| Compound | Symmetry | Case | Functional | Computed direct band gap [eV] | observed |
|---|---|---|---|---|---|
| GaPO4 | I-4 | (100) surface, 7.5 Å film | HSE06@PBE | 4.864 | bulk GaPO4 (P3121): band gap 7.1 eV |
| monoclinic Cu2WS2Se2 | P2, monoclinic | two-dimensional crystal, number of layers: 1 | rSCAN | 1.891 | - |